Computed values

DFT-r2SCAN gives Hg2Cd (space group I4/mmm) a bulk modulus of 40 GPa.

DFT-r2SCAN predicts that Cu$_{3}$AsSe$_{4}$ (space group Pmn2$_{1}$) has a plasma frequency of 0.91 eV, a rms Fermi velocity of 2.07 ×10⁵ m/s, a resistivity times mean free path of 131 ×10⁻¹⁶ Ω m², a lowest plasma frequency of 0.80 eV, a highest plasma frequency of 1.06 eV and a resistivity times mean free path along best axis of 102 ×10⁻¹⁶ Ω m².

DFT-r2SCAN gives UCo$_{2}$Ge$_{2}$ (space group I4/mmm) a volume of 16.0 Å³/atom. Experiment gives UCo2Ge2 (I4/mmm) a volume of 15.81 Å³/atom (diffraction).

r²SCAN+rVV10 shifted to the HSE06 gap predicts that beta-InSe has a refractive index at 589 nm (across c) of 2.95 and a refractive index at 589 nm (along c) of 3.05.

DFT-r2SCAN predicts that MoNi$_{2}$Pt (space group Pnma) has a plasma frequency of 3.49 eV, a rms Fermi velocity of 2.83 ×10⁵ m/s, a resistivity times mean free path of 13.0 ×10⁻¹⁶ Ω m², a lowest plasma frequency of 2.12 eV, a highest plasma frequency of 5.03 eV and a resistivity times mean free path along best axis of 6.37 ×10⁻¹⁶ Ω m².

DFT-r2SCAN gives Ca$_{2}$Zn$_{2}$Sn$_{3}$ (space group Cmcm) a nearest neighbours (Zn–Zn) of 2.66 Å, a nearest neighbours (Zn–Sn) of 2.70 Å, a nearest neighbours (Ca–Sn) of 3.27 Å and a nearest neighbours (Ca–Zn) of 3.28 Å.

r²SCAN+rVV10 gives C$_{17}$H$_{14}$O$_{8}$ (space group P-1) an energy above hull of 265 meV/atom, a cohesive energy of 5.15 eV/atom and a density of 1.63 g/cm³.

DFT-r2SCAN gives Ca$_{2}$Pd$_{9}$As$_{3}$ (space group C2/c) a volume of 16.8 Å³/atom.

DFT-r2SCAN predicts that Ag$_{3}$F$_{8}$ (space group P2$_{1}$/c) has a mean electron mass of 7.90 m_e.

DFT-r2SCAN predicts that LiEu$_{2}$IrO$_{6}$ (space group P2$_{1}$/c) has a permittivity at 633 nm (ε1) of 5.9 and a permittivity at 633 nm (ε2) of 1.7.

r²SCAN+rVV10 predicts that RbLiSeCl$_{6}$ (space group P312) has a quadrupole coupling size (Cl) of 42.9 MHz and a highest NQR line (Cl) of 21.5 MHz.

DFT-r2SCAN gives CsSbF4 (space group Pbam) an electron density of states mass of 6.7 m_e, an effective density of conduction states at 300 K of 4.3e+20 per cm³, a distance to the next conduction band of 0.00 eV, a hole mass of 7.2 m_e, a hole density of states mass of 11 m_e and an effective density of valence states at 300 K of 9.3e+20 per cm³.